Within HSE06@PBE, a sheet of As2Te3 in C2/m (1 layer) is found to have a calculated band gap E_g of 1.04 eV. As measured, bulk As2Te3 (C2/m) has a band gap of 0.43 eV.
Within PBEsol+D3(BJ), the (111) surface of cubic SrF2 in Fm-3m (10.1 Å film) is found to have a calculated band gap E_g of 6.29 eV.
half-Heusler TiCoSb in F-43m was studied in PBEsol, where its calculated band gap E_g equals 1.09 eV.
CoAgCuPd intermetallic in P3m1 was studied in PBEsol, where its calculated band gap E_g equals 0.00 eV.
Within r²SCAN+rVV10, a (100) slab of MgSr2B2O6 in C2/m (12.0 Å thick film) is found to have a calculated band gap E_g of 3.90 eV. In experiments on bulk MgSr2B2O6 (C2/m), the optical gap is 7.21 eV (single crystal, UV cut-off edge in transmission).
Ga2CO in R3m was studied in WC, where its calculated band gap E_g equals 0.00 eV.
A (110) slab of InP (indium phosphide) (4.2 Å thick film) was studied in HSE06@PBE, where its calculated band gap E_g equals 2.45 eV. Measurements on bulk InP (zincblende, F-43m) find a band gap of 1.34 eV (300 K, direct).
Within PBE, the (010) surface of SnSiO4 in Cmmm (12.9 Å film) is found to have a calculated band gap E_g of 1.55 eV.
MgSiO3 perovskite was studied in LDA, where its calculated band gap E_g equals 6.10 eV. In experiments on MgSiO3 (enstatite, Pbca), the band gap is 8.8 eV (300 K, normal-incidence specular reflectance).
Within HSE06@PBE, the (110) surface of orthorhombic tridymite (SiO2) in C2221 (8.8 Å film) is found to have a calculated band gap E_g of 4.57 eV. Experiment gives bulk SiO2 (phase not stated) a band gap of 9.0 eV (300 K).
A (11-20) slab of HgCdSeTe in P3m1 (8.9 Å thick film) was studied in PBEsol, where its calculated band gap E_g equals 0.98 eV.
Ba2TiSnO6 (barium titanium tin oxide) in Fm-3m was studied in HSE03, where its calculated band gap E_g equals 4.58 eV.
Within PBEsol, a (100) surface slab of NaAlSi (sodium aluminum silicide) (thickness ~8 Å, Mg replacing the outermost Al atoms) is found to have a calculated band gap E_g of 0.00 eV.
Mg4Se3Te in Cm was studied in PBEsol, where its calculated band gap E_g equals 1.94 eV.
A (010) slab of HfSnO4 (hafnium tin oxide) in Cmmm (10.2 Å thick film) was studied in PBE, where its calculated band gap E_g equals 1.23 eV.
Within rev-vdW-DF2, a (11-20) slab of ScNbC2 (scandium niobium carbide) in R-3m (8.0 Å thick film) is found to have a calculated band gap E_g of 0.00 eV.
Within HSE06@PBE, ZnCd4Se5 in Cm is found to have a calculated band gap E_g of 1.29 eV.
Within GLLB-SC, a (10-10) slab of 4H-SiC in P6_3mc (10.7 Å thick hydrogen-passivated film) is found to have a calculated band gap E_g of 4.14 eV. Experiment gives bulk SiC (4H, P63mc) a band gap of 3.2 eV (indirect).
The (11-20) surface of AlCu in R-3m (8.3 Å film) was studied in PBE, where its calculated band gap E_g equals 0.00 eV. As measured, bulk AlCu (body-centered orthorhombic) has a band gap of 0 eV (metallic, no gap).
A two-dimensional (2D) nanosheet of CuGaBr4 (copper gallium bromide) in P2/m (layer number N = 1) was studied in LDA, where its calculated band gap E_g equals 0.40 eV.
Within revPBE, a (100) slab of tetragonal Heusler Rh2FeSb (8.1 Å thick film) is found to have a calculated band gap E_g of 0.00 eV.
A (100) slab of CuSeS in Pca2_1 (12.0 Å thick film) was studied in WC, where its calculated band gap E_g equals 0.00 eV. Experimentally, bulk CuSeS (phase not stated) has a band gap of 0 eV (a metal, no gap).
A (11-20) slab of AlIn2P2As in P3m1 (4.2 Å thick film) was studied in HSE06@PBE, where its calculated band gap E_g equals 2.61 eV.
A (010) slab of HfZrN2 (hafnium zirconium nitride) in C2/m (6.5 Å thick film) was studied in PBE, where its calculated band gap E_g equals 0.00 eV.
Within PBEsol, a (0001) slab of lonsdaleite Si (9.5 Å thick hydrogen-passivated film) is found to have a calculated band gap E_g of 0.76 eV. As measured, bulk Si (4-layer polytype, P63/mmc) has a band gap of 1.2 eV (optical transmission).
Within PBE, a (11-20) slab of ScZnInO4 (scandium zinc indium oxide) in R3m (8.5 Å thick film) is found to have a calculated band gap E_g of 1.98 eV.
Cd2SeSO8 in Pm was studied in PBE0@PBE, where its calculated band gap E_g equals 4.81 eV.
TiTaW2 intermetallic in Cmm2 was studied in LDA, where its calculated band gap E_g equals 0.00 eV.
Within HSE06@PBE, Ga3Al2N5 (gallium aluminum nitride) in Cm is found to have a calculated band gap E_g of 3.90 eV. In the lab, Al0.4Ga0.6N (alloy, wurtzite, P63mc) shows a band gap of 4.22 eV (film, 295 K, optical transmission).
A (10-10) slab of Al3In3P3Sb2As in P31m (18.9 Å thick film) was studied in r2SCAN, where its calculated band gap E_g equals 0.69 eV.
A (110) slab of SrCaTe2 (strontium calcium telluride) in P4/mmm (9.7 Å thick film) was studied in HSE06@PBE, where its calculated band gap E_g equals 2.74 eV.
SnPbSeTe in R3m was studied in HSE06@PBE, where its calculated band gap E_g equals 0.16 eV.